First-principles data

Calculations on Fe3 Ga1 Si2 (space group P6/mmm, no. 191) with r²SCAN yield a volume per atom of 13.5 A^3/atom.
Calculations on C1 N2 Ti3 (space group Immm, no. 71) with r²SCAN yield a volume per atom of 9.7 A^3/atom.
Calculations on silver(II) oxide (space group P4<sub>2</sub>/mmc, no. 131) with r²SCAN yield a volume per atom of 14.5 A^3/atom. When AgO (C2/c) is measured, the volume is 13.33 Å³/atom (diffraction).
Calculations on Ca6ZrSe8 (space group Fm-3m) with r2SCAN+rVV10 yield a volume per atom of 26.8 A^3/atom.
With r2SCAN+U, we obtain for Fe2SiO4 (space group Pnma) a volume per atom of 11.1 A^3/atom. In the lab, it shows a volume of 10.97 Å³/atom (293 K, diffraction).
Calculations on Ga1 O1 Y3 (space group Cmcm, no. 63) with r²SCAN yield a volume per atom of 21.1 A^3/atom.
With HSE, we obtain for lanthanum gallate (space group Pm-3m, no. 221) a volume per atom of 11.6 A^3/atom. As measured, LaGaO3 (Pnma) has a volume of 11.78 Å³/atom (diffraction).
Calculations on Mn1 Ti3 (space group Fm-3m, no. 225) with r²SCAN yield a volume per atom of 16.5 A^3/atom.